Calculated properties

| Crystal | Space group | System | Theory | Remark | Result | experimental value |
|---|---|---|---|---|---|---|
| V2IrC | No. 194 | - | DFT-r2SCAN | - | surface energy of the lowest termination of the easiest face at the C-rich limit 2.23 J/m²; work function of the lowest termination of the easiest face at the C-rich limit 4.72 eV | - |
| Sm2In3Sn3 | No. 47 | - | r2SCAN+rVV10 | - | shear modulus 24 GPa; Young's modulus 64 GPa | - |
| CaHgF4 | No. 123 | - | r2SCAN+rVV10 | - | magnetic moment 0.0 μB per atom | - |
| Ba2Ca2Bi3 | No. 12 | - | DFT-HSE06 | - | computed band gap 0.9 eV | - |
| Y2Ga3Si | Pmm2 | - | DFT-r2SCAN | - | computed band gap 0.0 eV | - |
| CaSb4Te7 | P-3m1 | - | the study of doping limits (r2SCAN+rVV10, against HSE06's band edges) | - | n-type doping limit below the conduction-band bottom 0.56 eV; p-type doping limit above the valence-band top 0.21 eV | - |
| Mg3Rh4As(211) surface | No. 229 | - | DFT-r2SCAN | - | surface energy 1.7 J/m² | - |
| ordered MgSn0.5Si0.5P2 | No. 82 | - | DFT-HSE06 | - | computed least direct gap 2.33 eV; computed band gap with spin-orbit coupling 2.32 eV; density 2.90 g/cm³; energy above competing phases 5 meV/atom | - |
| Bi16O25 | I-42m | - | DFT-r2SCAN | - | largest atomic moment 0.52 μB; magnetisation 0.03 T; lead of parallel spins over the best other order 4 meV per magnetic atom | - |
| HfBeBi | Cmcm | - | r2SCAN+rVV10 | - | barrier to sliding 4.02 meV/Å²; barrier to sliding, at the harder gap if there are two 4.02 meV/Å² | - |
| Cu2GeTe2Se | No. 44 | - | DFT-r2SCAN | +3.23 eV on another face | adsorption energy of OOH by r2SCAN 4.05 eV | - |
| TaGe | Cmcm | - | DFT-r2SCAN | - | volume 17 Å³ per atom | - |
| Sr2Ga2O5 | No. 61 | - | DFT-r2SCAN | - | electronic permittivity by r2SCAN 3.42 | - |
| Zr4AsTe5 | No. 12 | - | DFT-r2SCAN | - | volume 29 Å³ per atom | - |
| Fe2CuGe2 | Pmma | - | DFT-r2SCAN | - | density 7.88 g/cm³; energy above competing phases 52 meV/atom; cohesive energy 4.19 eV/atom; states at Fermi level 0.28 per eV per atom | - |
| Hf7RuO16 | Fm-3m | - | r2SCAN0 | - | volume 10 Å³ per atom | - |
| Na2Se2O7(001) surface | No. 2 | - | r2SCAN+rVV10 | - | surface energy 0.3 J/m² | - |
| SrCu2O3 | No. 65 | - | DFT-r2SCAN | - | magnetic moment 0.0 μB per atom | - |
| Pd13B2(012) surface | No. 2 | - | RPBE | - | work function 4.7 eV | - |
| LiGaMo2O8 | No. 2 | - | DFT-r2SCAN | - | volume 13 Å³ per atom | volume 12.93 Å³/atom (293 K, diffraction) |
| Lu2ScNiC4 | No. 71 | - | DFT-r2SCAN | - | magnetic moment 0.0 μB per atom | - |
| RbPrO2 | No. 166 | - | DFT-HSE06 | 4f levels left out | computed least direct gap 4.81 eV; computed band gap with spin-orbit coupling 4.73 eV | - |
| MgTa2N4 | Cmcm | interstitial Ni | r2SCAN, against HSE06's band edges | - | defect's donor level, below the conduction-band bottom 0.55 eV; defect's deepest level, from the nearer band edge 0.63 eV | - |
| half-Heusler LiMgBi | F-43m | (111) surface | DFT-r2SCAN | may be polar | surface energy 0.5 J/m² | - |
| Sc3AlO6 | No. 148 | - | TASK | - | computed excess of the least direct gap over the band gap in TASK 0.07 eV | - |
| Sc2ZnN | No. 129 | - | DFT-r2SCAN | - | largest atomic moment 0.31 μB; magnetisation 0.21 T; size of the spin polarisation at Fermi level 45 % | - |
| AsS2 | No. 4 | substitutional Fe on the As site (FeAs) | the study of a defect (r2SCAN+rVV10, against HSE06's band edges) | - | defect's formation energy in mid-gap, under the growth that favours it 1.57 eV | - |
| FeZrI6(0001) surface | No. 163 | - | r2SCAN+rVV10 | - | ionization energy 5.6 eV | - |
| wadeite-type Rb2SnSi3O9(10-10) surface | - | - | DFT-r2SCAN | - | surface energy 0.9 J/m² | - |
| YSc4Zr(001) surface | No. 38 | - | DFT-r2SCAN | - | surface energy 1.1 J/m² | - |
| HgGa2Te4 | I-42m | (001) surface | r2SCAN+rVV10 | - | surface energy 0.3 J/m² | - |
| NaPm3Se4 | Pm-3m | - | r2SCAN+rVV10 | 4f moments left out | magnetic moment 0.0 μB per atom | - |